Simulation summary

| Crystal | Space group | Case | Functional | Result | experimental value |
|---|---|---|---|---|---|
| anti-K2NiF4-type Ca4Bi2O | - | ε_biax = +4.5% in the (100) plane | GGA-PBEsol | CBM effective mass 0.22 m0 | - |
| SnF4 | C2/c | at 4 GPa | rVV10 | mean atomic volume 11 Å^3/atom | SnF4 (I4/mmm) at ambient pressure: volume = 13.01 Å³/atom (diffraction) |